DFT results

formula & symmetry & system & functional & calculated band gap [eV] & experimental value \\
\hline
Cd$_{8}$S$_{7}$Se & P3m1, no. 156 & - & RPBE & 1.06 & - \\
cubic perovskite SrCoO3 & Pm-3m & +1% biaxial strain in the (001) plane, other dimensions held & DFT (PBEsol) & 0.00 & - \\
Pt5NiSi3 & Amm2 & -3% biaxial strain in the (001) plane & DFT (PBEsol) & 0.00 & - \\
AlCu & P$\bar{6}$m2, no. 187 & +0.8% (0001) biaxial strain & DFT-LDA & 0.00 & unstrained AlCu (body-centered orthorhombic): band gap = 0 eV (metallic, no gap) \\
elemental silicon & - & - & GW (G0W0 from PBE) & 1.10 & band gap = 1.12 eV (diamond cubic, 300 K, absorptance spectroscopy with Tauc analysis) \\
FePb$_{2}$TaO$_{6}$ & Fm$\bar{3}$m, no. 225 & +2% (111) biaxial strain & hybrid DFT (HSE06) & 2.86 & - \\
TiTaO$_{4}$ & Cmmm, no. 65 & - & DFT-LDA & 0.00 & - \\
InAlS$_{3}$ & Cm, no. 8 & ε_[010] = -1%, uniaxial & B3LYP & 2.26 & - \\
CaZrO2I2 & P4mm & - & GW (G0W0 from PBE) & 2.43 & - \\
WMoTe$_{4}$ & P$\bar{6}$m2, no. 187 & +4.5% (0001) biaxial strain & rev-vdW-DF2 & 0.26 & - \\
LaYAl2O6 & R32 & +1% biaxial strain in the (0001) plane & GW (G0W0 from PBEsol) & 6.98 & - \\
Mo2SSe3 & P2/m & +1.5% shear strain between [010] and [001] & HSE06@PBE & 1.24 & - \\